DFT results

magnesium tetraboride (MgB₄) (space group Pnma), B-site Br (5-fold site), 1-in-32 replacement by r²SCANh → calculated width of the largest electronic gap close to EF 1.127 eV, calculated occupied-unoccupied gap 1.127 eV
YAgZrS₄ (space group Imma) by HSE06 → calculated width of the largest electronic gap close to EF 1.488 eV, calculated occupied-unoccupied gap 1.488 eV
CaMnGe₂O₇ (space group C2), O-site F (site 2 of 4), 1-in-21 replacement by HISS → calculated width of the largest electronic gap close to EF 3.677 eV, calculated occupied-unoccupied gap 3.677 eV, net spin magnetic moment per cell 10 Bohr magnetons, maximum spin magnetic moment on a single atom 3.475 Bohr magnetons
InGaAlN₃ (space group Cc), N-site Si (next to 1 Al, 2 Ga and 1 In), 4.17% Si substitution by GW (G0W0@HSE06) → calculated width of the largest electronic gap close to EF 1.212 eV, calculated occupied-unoccupied gap 1.212 eV
ordered ZnS₀.₂₅Se₀.₂₅Te₀.₅ (space group I4̄), neutral Te on the S site, 32-atom supercell by WC → calculated width of the largest electronic gap close to EF 1.407 eV, calculated occupied-unoccupied gap 1.407 eV
Cu2NiSnO4 (space group P2/m), Zn substituting for Cu (site 1 of 2), 1 in 8 by r²SCAN+rVV10 (remark: doubtful: the moment doesn't fit the electron count, so bands are partly filled on this k-mesh) → calculated width of the largest electronic gap close to EF 0.664 eV, calculated occupied-unoccupied gap 0.000 eV
dilanthanum triselenide (La₂Se₃) (space group P2₁/m), Se-site As (4-fold site), 1-in-24 replacement by r2SCAN → calculated width of the largest electronic gap close to EF 0.722 eV, calculated occupied-unoccupied gap 0.722 eV [expt.: undoped La2Se3 (I-43d): band gap 2.3 eV]
SnGeSe2 (space group P21/c), neutral Ge-on-Se antisite (next to 2 Ge and 1 Sn), 32-atom cell by B3LYP (remark: doubtful) → calculated width of the largest electronic gap close to EF 0.840 eV
Rb₂MgMnF₆ (space group P4/mmm), neutral Mn self-interstitial, 30-atom supercell by DD-r²SCANH (remark: not the ground state; doubtful) → calculated width of the largest electronic gap close to EF 3.268 eV
sodium trithiophosphate (Na₃POS₃) (space group Cmc2₁) by HSE06 → calculated width of the largest electronic gap close to EF 4.069 eV, calculated occupied-unoccupied gap 4.069 eV
monoclinic zirconium(IV) oxide, Zr-site Ru, 25% Ru substitution by BLYP (remark: doubtful) → calculated width of the largest electronic gap close to EF 0.813 eV [expt.: undoped ZrO2 (P21/c): band gap 5.5 eV]
CaIn₂As₂O₇ (space group R32), As-site Bi, 1-in-6 replacement by HSE06 → calculated width of the largest electronic gap close to EF 4.001 eV, calculated occupied-unoccupied gap 4.001 eV